Calculated properties

| Formula | Space group | System | experiment | Method | Remark | Theoretical band gap [eV] |
|---|---|---|---|---|---|---|
| intermetallic Li$_{6}$CoPb$_{2}$ | #189 | - | - | DFT-LDA | - | 0.0 |
| WMo3S8 | Pmm2 | - | - | HSE06@PBE | - | 1.3 |
| magnesium scandium tin oxide MgSc$_{2}$SnO$_{6}$ | #44 | - | - | DFT (PBE) | - | 1.6 |
| CaFCl | #194 | +1.5% axial strain in the [1$\bar{1}$00] direction | - | DFT (PBE) | - | 5.5 |
| WSiC$_{2}$ | #156 | - | - | LAK | - | 0.0 |
| indium aluminum arsenide InAl$_{2}$As$_{3}$ | #119 | - | - | GW (G₀W₀@PBE) | - | 1.9 |
| orthorhombic ZnSb | Pbca | +1% uniaxial strain along [100] | unstrained ZnSb (Pbca): band gap 0.5 eV | r2SCAN meta-GGA | - | 0.4 |
| ordered TiS$_{1.25}$Se$_{0.75}$ | #156 | ordered, space group P3m1, 30% unlike pairs | - | GFN1-xTB (tight binding) | doubtful: it relaxed to a cell whose proportions differ from the given one's by over 8% | 0.0 |
| theta-Al$_{2}$O$_{3}$ | - | +2% [001] uniaxial strain, lateral dimensions fixed | unstrained Al2O3 (θ, C2/m): band gap 7.4 eV | HSE06@PBE | - | 6.3 |
| NbMoS3Se | P3m1 | at 4.5 GPa | - | DFT-LDA | - | 0.0 |
| TiSiO$_{4}$ | #187 | +0.5% axial strain in the [11$\bar{2}$0] direction | - | AM05 | - | 3.8 |
| SnZnO2 | P4mm | - | - | PBE+D3 | - | 1.0 |
| L12 Ni3Pt | Pm-3m | - | - | revPBE | - | 0.0 |
| rubidium rhenium oxide RbReO$_{4}$ | #88 | - | - | mBJ | - | 5.2 |
| Zn2SSe | Pmn21 | - | - | SCAN | - | 1.9 |
| ordered YSc$_{0.5}$Al$_{0.5}$N$_{2}$ | #160 | - | - | DFT (PBE) | - | 0.2 |